DFT results

Within r²SCAN+D4, half-Heusler CoZrSb is found to have an elastic stiffness c33 of 299 GPa, an elastic stiffness c44 of 74.3 GPa and an elastic stiffness c66 of 74.3 GPa. BaTiSi3O9 in P-6c2 was studied in vdW-DF-cx, where its elastic stiffness c33 equals 212 GPa, its elastic stiffness c44 equals 54.5 GPa and its elastic stiffness c66 equals 59.3 GPa. wurtzite InN in P63mc was studied in rev-vdW-DF2, where its elastic stiffness c33 equals 212 GPa, its elastic stiffness c44 equals 46.2 GPa and its elastic stiffness c66 equals 52.7 GPa. When InN (P63mc) is measured, the C33 is 265 GPa (film, grazing-incidence inelastic x-ray scattering), the C44 is 55 GPa (film, grazing-incidence inelastic x-ray scattering) and the C66 is 58 GPa (film, grazing-incidence inelastic x-ray scattering). Within B3LYP, α-Zr in P63/mmc is found to have an elastic stiffness c33 of 166 GPa, an elastic stiffness c44 of 47.1 GPa and an elastic stiffness c66 of 51.0 GPa. Experiment gives it a C33 of 166 GPa (single crystal), a C44 of 32 GPa (single crystal, ultrasonic) and a C66 of 43.2 GPa (α, single crystal, 73 K).